According to vdW-DF3-opt2, wurtzite-derived Zn2PN3 has a lattice constant a of 9.339 Å, a lattice constant b of 5.459 Å and a lattice constant c of 4.964 Å. When Zn2PN3 (Cmc21) is measured, a = 9.378, b = 5.477, c = 4.924 Å (powder X-ray diffraction, on the paper's own axes).
At the DFT-PBEsol level, cubic Laves phase GdPt2 shows a volume of 18.4 Å³/atom. In experiments on GdPt2 (Fd-3m), the volume is 18.54 Å³/atom (diffraction).
According to r²SCAN-L, orthorhombic Ni2Si (Pnma) has a volume of 10.9 Å³/atom. Measurements on it find a volume of 10.92 Å³/atom (diffraction).
According to B3LYP, huanzalaite (MgWO4) has an electronic permittivity of 3.90.
At the vdW-DF-cx level, L12 Mn3Ir (Pm-3m) shows a volume of 12.0 Å³/atom.
At the r²SCAN+U level, CeMoO4Cl (Pc) shows a spin moment of Ce of 0.95 μB and a spin moment of Mo of 0.01 μB.
According to LAK, CdI2-type VCl2 (P-3m1) (remark: in its own antiferromagnetic order) has a net magnetic moment of 0.00 μB/atom.
At the DFT-r2SCAN level, Mn5Si3-type Ti5Si3 shows a net magnetic moment of 0.00 μB/atom.
At the revPBE level, NaH3Se2O6 (P21/c) (remark: it relaxed far from the starting structure) shows a volume of 15.2 Å³/atom.
At the B3LYP level, XA-type Fe2CoSi shows a volume of 11.9 Å³/atom.
According to HSEsol, Mg3Sb2 (P-3m1) has a volume of 25.6 Å³/atom. When it is measured, the volume is 26.18 Å³/atom (diffraction).
At the rVV10 level, triclinic K2Au2SnS4 (P-1) shows a volume of 27.1 Å³/atom. In experiments on K2Au2SnS4 (P-1), the volume is 26.85 Å³/atom (diffraction).